First-principles data

hcp Zr, (11-20)-oriented surface, t_film = 6.5 Å | PBE (remark: doubtful) | density of states within about 0.2 eV of the Fermi level 1.271 states/eV per atom
Zn3S2Se (P3m1), neutral sulfur monovacancy (site 2 of 4), supercell size: 36 atoms, reference: pure elements | PBE+D3 (remark: doubtful: it includes the strain energy of another functional's geometry) | formation energy 3.9 eV
Ga2PSb (P3m1), (11-20) surface, 4.1 Å film | PBE | ionization potential 5.2 eV
SnMoS4 (tin molybdenum sulfide) (P-6m2), neutral sulfur monovacancy (next to 3 Mo), +2.4% biaxial strain in the (0001) plane, 24-atom supercell | rev-vdW-DF2 (remark: doubtful: the moment doesn't fit the electron count, so bands are partly filled on this k-mesh) | net spin moment of the cell 1.268 μB | largest spin moment on one atom 0.396 μB
AlNb6SiC4 (P-6m2), chlorine substituting for carbon (site 2 of 2), 1-in-16 replacement | PBEsol | density of states within about 0.4 eV of the Fermi level 0.404 states/eV per atom
CrMnO4 (chromium manganese oxide) (Cmmm) | PBE | density of states within about 0.4 eV of the Fermi level 0.352 states/eV per atom | spin polarisation near the Fermi level -70.75 % | largest spin moment on one atom 2.487 μB
wurtzite GaP, (10-10)-oriented surface, t_film = 6.7 Å | HSE06@PBE | ionization potential 5.8 eV [experimental value: GaP (F-43m): ionisation energy 6 eV (approximate)]
AgCrS2 (silver chromium sulfide) (R3m) | PBEsol | largest spin moment on one atom 2.621 μB [experimental value: ordered moment 2.66 μB (for Cr, 1.5 K, neutron powder diffraction)]
GeBi2Te4 (R3m), sheet, 1 layer | r2SCAN+rVV10 | theoretical band gap 0.6 eV [experimental value: bulk GeBi2Te4 (R-3m): band gap 0.2 eV (0 K)]
Na2LiF3 (sodium lithium fluoride) (P-3m1), (10-10)-oriented surface, t_film = 8.2 Å | PBE | theoretical smallest direct gap 5.186 eV
RuNi (R-3m), (10-10) surface, 6.0 Å film | SevenNet-0 (machine-learned potential) | surface energy 2.3 J/m2
BiSb (bismuth antimonide) (R3m), (11-20)-oriented surface, t_film = 11.2 Å | rSCAN | ionization potential 4.6 eV
Al2NP (P3m1), (11-20) surface, 6.9 Å film | HSE06 | theoretical band gap 2.4 eV
ZnBi (Pbca), (001) surface, 8.3 Å film | revPBE+D3(BJ) (remark: doubtful: the gap is so narrow that the bands may be crossed or inverted) | theoretical band gap 0.1 eV
Nb-Mo compound NbMo2 (Fmmm), (010)-oriented surface, t_film = 9.0 Å | PBEsol | surface energy 2.9 J/m2
GaNiS2Cl2, 2D sheet | r2SCAN | magnetic moment 0.0 μB/atom
ThCr2Si2-type BaRu2As2 (I4/mmm) | PBE | density of states within about 0.4 eV of the Fermi level 0.397 states/eV per atom
Ca2PtZn (Amm2), (010) surface, 6.3 Å film | PBEsol | density of states within about 0.2 eV of the Fermi level 0.447 states/eV per atom
SnO (tin oxide) (Pmn21), 2D sheet, 4 layers thick | HSE06@PBE | ionization potential 5.5 eV [experimental value: SnO (P4/nmm): ionisation energy 4.65 eV (film, p-type, measured in air, photoelectron spectroscopy in air)]
Bi4Sb2Te9 (C2/m) | PBE+D3(BJ) | mean spacing of the layers 10.06 Å
LaRu2P2 (lanthanum ruthenium phosphide) (I4/mmm) | PBE | formation energy -1.1 eV/atom
wurtzite InSb (P63mc), (10-10)-oriented surface, t_film = 16.2 Å | WC | ionization potential 4.5 eV [experimental value: InSb (F-43m): ionisation energy 4.77 eV]
Al2Ga2P3As (Cm) | r2SCAN | shortest distance between two atoms 2.357 Å
WSTe (R3m), 2D sheet, 1L | r2SCAN+rVV10 (remark: doubtful) | ionization potential 4.5 eV